Calculated properties

crystal, space group, case, method, remark, result, experimental value
Zn3CoBr8, -, 2D slab, PBEsol, -, electron affinity 5.77 eV, -
MnNi7O8, Fm-3m, -, PBE+U, -, largest spin moment on one atom 4.550 μB, -
alpha-Si3N4, P31c, -1.5% uniaxial strain along [0001], HSE06@PBE, -, calculated band gap 5.94 eV, "unstrained Si3N4 (P31c): optical gap = 5.6 eV (powder, diffuse reflectance edge)"
RhGe, Pm-3m, +4.5% shear strain between [110] and [001], PBE, -, mean distance to the nearest neighbour 2.613 Å; shortest distance from Rh to its first shell of neighbours 2.613 Å; longest distance from Rh to its first shell of neighbours 2.726 Å, -
NaCl-type AgCl, -, -, LDA, without LO-TO splitting, top optical phonon 131 cm⁻¹, "highest zone-centre phonon = 105 cm⁻¹ (290 K, far-infrared reflection)"
PbTiO2Se, P4mm, -, HSE06, -, calculated band gap 1.50 eV, -
HfTi3O8, "Cmmm, orthorhombic", -, PBEsol, doubtful, mean electron mass 1.00 electron masses, -
InPO3, R32, -, PBE, -, mean electron mass 1.38 electron masses, -
SI2, "P42/mnm, tetragonal", with the lattice vectors of SeI2, LDA, -, calculated smallest direct gap 0.716 eV, -
InAl5P6, "Cm, monoclinic", -, PBE, -, hole mass (harmonic mean over directions) 0.334 m_e, -
SnSiO4, "P2, monoclinic", -, PBEsol, doubtful, hole mass (harmonic mean over directions) 5.001 m_e, -
Be4CuAl, F-43m, -4.5% biaxial strain in the (110) plane, PBE, -, volume 8.9 Å³ per atom, -
HfSc3N4, "Pm-3m, cubic", +1.5% uniaxial strain parallel to [001], RPBE, -, "density of states within about 0.2 eV of the Fermi level 0.152 states/eV per atom; energy relative to the unstrained cell 2.626 meV/atom; uniaxial stress, positive in tension 4.892 GPa", -
PbGeSi2O8, "C2, monoclinic", -, MACE-MPA-0+D3(BJ) (machine-learned potential), -, shear modulus (Hill average) 16.73 GPa; Young's modulus (Hill average) 38.42 GPa; Poisson's ratio (Hill average) 0.148; longitudinal speed of sound in a polycrystal 3.070 km/s; transverse speed of sound in a polycrystal 1.973 km/s; elastic Debye temperature 261.9 K, -
VSSe, -, "2D slab, in-plane strain: +1%, biaxial", BLYP, -, net moment 0.33 μB per atom, -
SnSi4C5, "P3m1, trigonal", "biaxial ε_∥ = -1.2%, (0001) plane", PBE, -, strain normal to the (0001) plane 0.286 %, -
Si2C, "P3m1, trigonal", at p = 6 GPa, PBEsol, -, density of states within about 0.4 eV of the Fermi level 0.151 states/eV per atom, -
HgZn5S4Se2, "Cm, monoclinic", -, r²SCAN, -, lattice constant a 20.52 Å; lattice constant b 3.904 Å; lattice constant c 6.457 Å; density 5.226 g/cm³; mean distance to the nearest neighbour 2.375 Å; β of the conventional cell 90.40 °, -
HfGeSi2O8, "Imm2, orthorhombic", "biaxial ε_∥ = +1%, (001) plane", PBEsol, -, calculated smallest direct gap 2.617 eV, -
K6TaNbO16, "C2, monoclinic", "biaxial ε_∥ = -1%, (001) plane", PBE, -, longest distance from Ta to its first shell of neighbours 2.074 Å; strain normal to the (001) plane 0.920 %, -
H2MnFeO4, "Pmc21, orthorhombic", -1% uniaxial strain parallel to [010], r²SCAN, -, lattice constant a 3.057 Å; lattice constant b 4.491 Å; lattice constant c 9.776 Å; density 4.375 g/cm³; mean distance to the nearest neighbour 1.392 Å; shortest distance from H to its first shell of neighbours 0.992 Å, -
Pt5CdAs, "P4/mmm, tetragonal", -, LDA, -, calculated band gap 0.00 eV, -
Ta2Co, "I4/mcm, tetragonal", -, EAM (force field), -, volume 15.7 Å³ per atom, volume = 15.49 Å³/atom (diffraction)
orthorhombic Ti3Sn, -, "uniaxial ε_[010] = +2%, ε_⊥ = 0", LDA, -, "density of states within about 0.2 eV of the Fermi level 0.933 states/eV per atom; energy relative to the unstrained cell 4.226 meV/atom; uniaxial stress, positive in tension 3.902 GPa", -